Simulation summary

[rigid-ion Morse (force field)] SrZrO3 (P63/mmc): maximum zone-centre vibrational frequency of the computational cell = 999.0 cm^-1
[rigid-ion Morse (force field)] barium orthostannate (No. 70): bulk modulus B0 = 47 GPa
[r²SCAN] Na2PbSnCl6 (No. 146), uniaxial strain ε = -3% along [0001]: low-frequency dielectric constant = 18
[PET-OMat-S (machine-learned potential)] NiCuAl (Imm2): bulk modulus B0 = 148 GPa
[HSE] V2NiSi2 (No. 71): lowest zone-center optical phonon frequency (negative if imaginary) = 17.09 cm^-1
[DFT-LDA] rock-salt thallium(I) chloride: average volume per atom = 30 Å^3/atom [expt.: TlCl (Pm-3m): volume = 29.68 Å³/atom (diffraction)]
[GGA-PBEsol] TiPdPtAu (I-4m2): lowest zone-center optical phonon frequency (negative if imaginary) = 128.7 cm^-1, phonon-induced electrical resistivity parallel to the basal plane at 300 K = 12.61 μΩ-cm, phonon resistivity ρph parallel to c at T = 300 K = 6.893 μΩ-cm, λep = 0.147, electronic mean free path at T = 300 K = 15.58 nm
[HSE] MoWSe6 (P4/n): average volume per atom = 31 Å^3/atom
[PET-OMAD-S (machine-learned potential)] ScIn2N3 (No. 44): average volume per atom = 15 Å^3/atom
[r²SCAN] L12 TiIr3, (111) plane strained biaxially by +2% (remark: without LO-TO splitting): ω_max(Γ) = 210 cm^-1
[MACE-MPA-0 (machine-learned potential)] Pb3ZnS4 (No. 38): average volume per atom = 26 Å^3/atom
[HSE03] ordered Sr2.5Ca0.5Ag2Zn (No. 12): theoretical VBM–CBM gap = 0.0 eV